Simulation summary

Q: What does DFT-PBEsol give for AgEuSeF (space group P4/nmm, No. 129)?
A: The lattice parameter along the a axis is 4.062 Å, the c is 9.108 Å, the density ρ is 7.907 g/cm^3, the average nearest-neighbor distance is 2.619 Å, the shortest bond length from Se to its first coordination sphere is 2.756 Å and the maximum first-shell bond length around selenium is 2.756 Å.
In experiments on it, a = 4.154, c = 9.218 Å (293 K, diffraction).

Task: estimate the DFT-PBEsol result for La4AsTe3 (space group Cmmm).
Answer: lattice parameter along the a axis 9.000 Å, b-axis lattice constant 12.65 Å, c 4.443 Å, density ρ 6.653 g/cm^3 and average nearest-neighbor distance 3.094 Å

Task: estimate the DFT-r2SCAN result for Si6GeCSn4 (space group C2) (+1.2% biaxial strain in the (001) plane).
Answer: lattice parameter along the a axis 5.718 Å, b-axis lattice constant 17.28 Å, c 5.592 Å, density ρ 4.375 g/cm^3, average nearest-neighbor distance 2.314 Å and shortest bond length from Sn to its first coordination sphere 2.292 Å

Task: estimate the DFT-r2SCAN result for ZnAgSc2 (space group Cmcm, No. 63).
Answer: lattice parameter along the a axis 6.711 Å, b-axis lattice constant 9.610 Å, c 4.772 Å, density ρ 5.679 g/cm^3 and average nearest-neighbor distance 2.869 Å